First-principles data

We ran HSE06 hybrid DFT on Zr2TiPd2Si3 [Cmc21] (on the lattice of Zr2TiCo2Si3) and found that its computed band gap is 0.00 eV.

When GeCl2F [I4/mmm] is calculated with HSE06 hybrid DFT, the computed band gap is 2.06 eV.

We ran GW (G0W0@r2SCAN) on lithium hexafluorostannate [P321] and found that its computed band gap is 10.13 eV.

We ran evGW0@r2SCAN on Bi3SbSe2Te4 [Pm] (+1% biaxial strain in the (010) plane) and found that its computed band gap is 0.64 eV.

When Li2ThBi2 [P-3m1] (at 2 GPa) is calculated with TM, the computed band gap is 0.32 eV.

We ran revPBE0 on Ga3Al2As2Sb3 [I-4m2] and found that its computed band gap is 1.57 eV.

When Co2PdNi3 [P2/m] is calculated with OFR2, the computed band gap is 0.00 eV.

When Ti2MnIr2PdAl2 [P-4m2] (+0.8% biaxial strain in the (001) plane) is calculated with optB88-vdW, the computed band gap is 0.00 eV.

When La3Si2 [P4/mbm] is calculated with N12, the computed band gap is 0.00 eV.

We ran HSE12s on UAs2 [Pnma] and found that its computed band gap is 0.00 eV. Experimentally, UAs2 (P4/nmm) has a band gap of 0 eV (a metal, no gap).

When Ce2HfO6 [P-3m1] (-1% uniaxial strain along [0001]) is calculated with LAK, the computed band gap is 1.84 eV.

When Sc4CSeS2 [P-1] (+2.4% biaxial strain in the (001) plane) is calculated with HSE06 hybrid DFT, the computed band gap is 0.00 eV.

When MoSSe [Pm] is calculated with DFT-LDA, the computed band gap is 0.00 eV. When MoSSe (P3m1) is measured, the band gap is 1.96 eV (film, 1 layer, 13 K, scanning tunnelling spectroscopy).

We ran HSE06 hybrid DFT on Rb6H4ClF [C2/m] and found that its computed band gap is 4.20 eV.

We ran HSE06 hybrid DFT on LiAu2Al [Fm-3m] and found that its computed band gap is 0.00 eV.

We ran r2SCAN meta-GGA on Cd2TaN3 [C2/m] and found that its computed band gap is 1.54 eV.

We ran r2SCAN meta-GGA on calcium monoselenide [P63/mmc] and found that its computed band gap is 2.07 eV. When CaSe (NaCl type, Fm-3m) is measured, the band gap is 3.85 eV (single crystal, 2 K, indirect, X conduction band to Gamma valence band).

When ScPt2Ga7 [I4/mmm] (+2.4% biaxial strain in the (110) plane) is calculated with GGA-PBEsol, the computed band gap is 0.00 eV.

We ran r2SCAN meta-GGA on FeRuPd2 [P3m1] (remark: doubtful) and found that its computed band gap is 0.00 eV.

We ran PBEsol+SOC on CsRhS2 [R3m] and found that its computed band gap is 1.00 eV.

We ran r2SCAN+D3(BJ) on C8H18N2Se4 [C2/m] and found that its computed band gap is 1.52 eV.

We ran GGA-PBEsol on Co3CuAl3 [R3m] (+3% uniaxial strain along [0001], other dimensions held) (remark: doubtful) and found that its computed band gap is 0.00 eV.

We ran HSE06 hybrid DFT on murdochite-type Mg6MnO8 (-0.5% uniaxial strain along [001]) and found that its computed band gap is 4.17 eV.

We ran HSE03 on Sr2La2ZnW2O12 [R-3] (on the lattice of Ba2La2ZnW2O12) and found that its computed band gap is 4.45 eV.

When Ti2Cu3 [Cmcm] is calculated with PBEsol+DMFT, the computed band gap is 0.00 eV.

When IrRh6In [P4/mmm] is calculated with r2SCAN meta-GGA, the computed band gap is 0.00 eV.

We ran HSEsol on NaScSe2 [P3m1] and found that its computed band gap is 2.42 eV.

When Sc3TaCo4 [P4/mmm] (-1% biaxial strain in the (001) plane) is calculated with TPSS, the computed band gap is 0.00 eV.

We ran HSE12s on AuHg4 [I4/mmm] and found that its computed band gap is 0.00 eV.

We ran rVV10 on TiFe2Cd [P4/mmm] (remark: doubtful) and found that its computed band gap is 0.00 eV.

We ran HSE06 hybrid DFT on Ag9Al5Zn [R3] and found that its computed band gap is 0.00 eV.

We ran SCAN+rVV10 on NbSn3SSe7 [P3m1] and found that its computed band gap is 0.00 eV.